First-principles data

As measured, bulk GeS (orthorhombic layered, Pnma) has a band gap of 1.69 eV (80 K, optical absorption). A (11-20) slab of germanium monosulfide (GeS) (R3m) (t_film = 7.5 Å) was studied in HSEsol (remark: doubtful: the cells may differ in a second way, such as a distortion that only some of them made, so their differences needn't come from the stated change), where its calculated E_gap equals 1.35 eV. A (010) slab of NiCuAl (Imm2) (t_film = 5.0 Å) was studied in DFT (r2SCAN), where its calculated E_gap equals 0.00 eV. In experiments on HgS (F-43m), the optical gap is 0.54 eV (film, absorption edge from transmission and reflection). Within r2SCAN+D3(BJ), beta-mercuric sulfide is found to have a calculated E_gap of 0.00 eV. As measured, MgBr2 (P-3m1) has a band gap of 8.2 eV. CdI2-type magnesium bromide (P-3m1) was studied in PBE+D3(BJ), where its calculated E_gap equals 4.38 eV. Na3LiSb2Nb2O12 (R3) was studied in PBE0, where its calculated E_gap equals 4.76 eV. A (11-20) slab of ordered Cd0.5Zn0.5Te (P3m1) (t_film = 9.0 Å) was studied in HSE06@PBE, where its calculated E_gap equals 2.40 eV. GaB3P4 (P-43m) was studied in HSE06@PBE, where its calculated E_gap equals 1.10 eV. An ultrathin sheet of MgPbO2 (P4mm) (1 ML) was studied in rev-vdW-DF2, where its calculated E_gap equals 2.08 eV. The (110) surface of tetragonal zircon BiVO4 (I41/amd) (5.2 Å film) was studied in hybrid DFT (HSE06), where its calculated E_gap equals 4.65 eV. When bulk CdTe (F-43m) is measured, the band gap is 1.45 eV (298 K). Within hybrid DFT (HSE06), the (110) surface of zinc-blende CdTe (F-43m) (4.7 Å film) is found to have a calculated E_gap of 2.71 eV. Within HSE06@PBE, the (110) surface of CsKS (F-43m) (10.9 Å film) is found to have a calculated E_gap of 2.64 eV. Measurements on MoTe2 (1T', P21/m) find an optical gap of 0.06 eV (monolayer, mechanically exfoliated, approximate, FTIR absorption). An ultrathin sheet of β-molybdenum ditelluride (1 ML) was studied in r2SCAN+D3(BJ), where its calculated E_gap equals 0.00 eV. Within hybrid DFT (HSE06), Sc2GaAlO6 (R3) is found to have a calculated E_gap of 6.22 eV. Experiment gives bulk MnP (Pnma) a band gap of 0 eV (a metal, no gap). Within DFT (r2SCAN), a (100) slab of manganese phosphide (MnP) (Pnma) (t_film = 10.4 Å) (remark: doubtful) is found to have a calculated E_gap of 0.00 eV. An ultrathin sheet of PbBrI (P3m1) (2L) was studied in HSE06@PBE, where its calculated E_gap equals 3.24 eV. When Al0.75Ga0.25N (alloy, P63mc) is measured, the band gap is 5.2 eV (film, doped, 295 K, photoluminescence). Within GW (G0W0@PBE), ordered Al0.75Ga0.25N (P-43m) is found to have a calculated E_gap of 4.75 eV. An ultrathin sheet of ordered Bi2S1.5Se1.5 (C2/m) (2L) was studied in HSE06@PBE, where its calculated E_gap equals 0.97 eV. Within DFT-PBE, a (100) slab of TiBrCl (P4/nmm) (t_film = 11.5 Å) is found to have a calculated E_gap of 0.55 eV. ordered Ge0.75Sn0.125Si0.125 (Pm) was studied in r2SCANh, where its calculated E_gap equals 0.19 eV. In experiments on bulk Cu (Fm-3m), the band gap is 0 eV (a metal, no gap). Within DFT (r2SCAN), a (001) slab of face-centered cubic copper (t_film = 5.5 Å) is found to have a calculated E_gap of 0.00 eV. Measurements on bulk SiC (2H, P63mc) find a band gap of 3.3 eV (indirect). Within DFT (r2SCAN), a (10-10) slab of 2H-silicon carbide (P63mc) (H-terminated 8.0 Å slab) is found to have a calculated E_gap of 3.36 eV. CaCdSn2O6 (R3) was studied in DFT-PBEsol, where its calculated E_gap equals 1.57 eV. A (10-10) slab of BaSr2O3 (P-3m1) (t_film = 6.4 Å) was studied in DFT-PBE, where its calculated E_gap equals 0.47 eV. Experimentally, bulk AlAs (zincblende, F-43m) has a band gap of 2.15 eV (298 K). Within DFT-PBE, a (11-20) slab of wurtzite aluminum arsenide (P63mc) (t_film = 16.0 Å) is found to have a calculated E_gap of 1.49 eV.